Simulation summary

SiO2 (Pna21), (100) surface, 5.1 Å film by GGA-PBE => computed Eg (direct) 5.629 eV; vs experiment: bulk SiO2 (P42/mnm): optical gap 8.75 eV (single crystal, 290 K, optical absorption threshold)